DFT results

## monoclinic AuNCO in No. 6
DFT (LDA) results
remark: doubtful: it relaxed to a cell whose proportions differ from the given one's by over 8%
heat of formation: 0.44 eV per atom

## tetragonal Ba2Pb4HfO8 in No. 139
DFT-PBEsol results
average volume per atom: 18.6 Å³ per atom

## C54 TiGe2 in Fddd, +3% uniaxial strain along [010]
DFT-r2SCAN results
cell length a: 5.035 Å
length of lattice vector b: 8.881 Å
c-axis length: 8.708 Å
mass per unit volume: 6.588 g/cc
mean nearest-neighbour distance: 2.616 Å
shortest bond length from Ge to its first coordination sphere: 2.616 Å
observed: TiGe2 (Fddd): a = 8.618, b = 5.037, c = 8.796 Å (powder XRD, on the paper's own axes); unstrained TiGe2 (TiSi2 type, Fddd): density 6.69 g/cm³ (X-ray)

## tetragonal Mn3Pt in No. 115
PBEsol+DMFT results
long-time d-shell moment in the paramagnet (maximum over sites): 2.951 μB
maximum equal-time d-shell moment: 3.287 μB